DFT results

[DFT (r2SCAN)] tetragonal Al4CON2 (I-42m): cell volume per atom = 10.8 Å³ per atom
[r²SCAN+rVV10] trigonal RbNb6Se8 (P-3): cell volume per atom = 20.8 Å³ per atom
[r²SCAN+rVV10] rhombohedral CaZn(CO3)2 (R-3): cell volume per atom = 10.6 Å³ per atom
[HSE06+D3] monoclinic Ga8ZrGe3Br32 (C2/m): cell volume per atom = 31.2 Å³ per atom
[DFT (r2SCAN)] monoclinic Zn2Te3O8 (C2/c): cell volume per atom = 14.8 Å³ per atom [experimental value: volume 14.82 Å³/atom (diffraction)]
[DFT (r2SCAN)] Mg3Al2Si3O12 garnet: cell volume per atom = 9.4 Å³ per atom [experimental value: volume 9.40 Å³/atom (298 K, diffraction)]
[hybrid DFT (HSE06)] tetragonal CuZn2GaS4 (I-4): cell volume per atom = 19.4 Å³ per atom [experimental value: CuZn2GaS4 (I-42m): volume 19.03 Å³/atom (299 K, diffraction)]
[DFT (r2SCAN)] MgGeF6 (R-3): cell volume per atom = 11.9 Å³ per atom
[DFT (r2SCAN)] cubic ZrB6 (Pm-3m): cell volume per atom = 9.6 Å³ per atom
[DFT (r2SCAN)] orthorhombic Cu4Au3Al (Immm): cell volume per atom = 14.1 Å³ per atom
[DFT (r2SCAN)] tetragonal Zn2SnSiP4 (I-4): cell volume per atom = 20.7 Å³ per atom
[DFT (LDA)] tetragonal Y4ZrN5 (I4/m): cell volume per atom = 13.4 Å³ per atom
[DFT (r2SCAN)] hexagonal PrPdPb (P-62m): cell volume per atom = 24.4 Å³ per atom
[DFT (r2SCAN)] Ag2GaBS4 (I-4): cell volume per atom = 18.8 Å³ per atom
[hybrid DFT (HSE06)] tetragonal GaZr8Ge7O32 (I-4): cell volume per atom = 10.4 Å³ per atom
[DFT (r2SCAN)] BaAuO2 (C2/m): cell volume per atom = 18.1 Å³ per atom
[HSE06+D3] cubic (NH4)8Ti(TeBr6)3Br6 (Pm-3m): cell volume per atom = 17.0 Å³ per atom
[DFT (r2SCAN)] monoclinic K2Cu2ThS4 (C2/m): cell volume per atom = 23.1 Å³ per atom
[DFT (r2SCAN)] orthorhombic Y32Si45 (Cmm2), non-spin-polarized: cell volume per atom = 20.4 Å³ per atom
[HSE06+D3] tetragonal KLiTe (P4/nmm): cell volume per atom = 27.3 Å³ per atom [experimental value: volume 30.12 Å³/atom (diffraction)]
[DFT (r2SCAN)] orthorhombic V3Mo13 (Amm2): cell volume per atom = 15.2 Å³ per atom
[DFT (r2SCAN)] orthorhombic TiMoB2 (Amm2): cell volume per atom = 10.2 Å³ per atom
[optB86b-vdW] monoclinic Ta2ReS6 (Cm): cell volume per atom = 18.5 Å³ per atom
[r²SCAN+rVV10] rhombohedral KInCr2O8 (R-3): cell volume per atom = 13.7 Å³ per atom
[DFT (r2SCAN)] orthorhombic Gd2Co2GaC (Immm): cell volume per atom = 17.2 Å³ per atom
[DFT (r2SCAN)] orthorhombic ZrTi2N4 (Cmcm): cell volume per atom = 10.4 Å³ per atom
[B3LYP] scheelite-type YVO4: cell volume per atom = 12.1 Å³ per atom [experimental value: YVO4 (I41/amd): volume 13.28 Å³/atom (diffraction)]
[hybrid DFT (HSE06)] Mn2Ge3O8 (C2/m): cell volume per atom = 10.7 Å³ per atom
[r²SCAN+U] ZnNi15Si8O32 (C2/m): cell volume per atom = 9.4 Å³ per atom
[r²SCAN+rVV10] Mg3CdS4 (R-3m): cell volume per atom = 18.1 Å³ per atom
[DFT (r2SCAN)] Cu2C3S3 (P-1): cell volume per atom = 14.7 Å³ per atom
[DFT (r2SCAN)] monoclinic Cu2NiSnO4 (P2/m): cell volume per atom = 12.1 Å³ per atom